Computed values

compound; space group; case; method; remark; result; observed
TiNbMo2N4; Cm; -; PBEsol; -; "d_min(N–first shell) 1.998 angstrom; d_max from N to its first coordination shell 2.285 angstrom"; -
rhombohedral ordered Zr0.8Hf0.2O2; R-3m; under 4 GPa pressure; PBEsol; -; ΔV/V0 -1.494 %; -
rhombohedral CHf7N6; R-3m; (0001)-plane biaxial strain: -1%; PBEsol; -; "density of electronic states g(E) within roughly 0.4 eV on either side of the Fermi level 0.274 states/eV per atom; E(ε) − E(0) 3.504 meV per atom; mean biaxial stress (tension positive) -5.018 GPa"; -
tetragonal Ba2O9PbTi3; P4/mmm; under 5 GPa pressure; r2SCAN; -; calculated lowest direct band-gap energy E_dir 2.335 eV; -
WC-type VN; P-6m2; -; r²SCAN+rVV10; doubtful; density of electronic states g(E) within roughly 0.2 eV on either side of the Fermi level 0.119 states/eV per atom; -
arsenolamprite (As); -; -; vdW-DF-cx; -; lowest zone-centre optic mode frequency (negative when imaginary) 38.24 cm⁻¹; -
K2CrAgBr6; Fm-3m; -; revPBE; -; maximum local spin moment 3.095 μ_B; -
rhombohedral CNb3P2; R32; -; BLYP; -; calculated band gap Eg 0.00 eV; -
rhombohedral ordered Ga0.5Al0.5Sb0.25As0.75; R3m; -; PET-MAD-S 1.6 (machine-learned potential); -; enthalpy of formation -0.46 eV per atom; -
monoclinic ordered Sc0.5Ga0.5N; C2/m; (001)-plane biaxial strain: +1%; LDA; -; calculated band gap Eg 1.05 eV; -
monoclinic BiCa2O6Ta; P21/c; under 8 GPa pressure; SevenNet-l3i5 (machine-learned potential); -; mean atomic volume 13.3 Å³ per atom; -
hexagonal CuO; P63/mmc; -; PBE+D3(BJ); -; mean atomic volume 12.6 Å³ per atom; CuO (C2/c): volume = 10.13 Å³/atom (diffraction)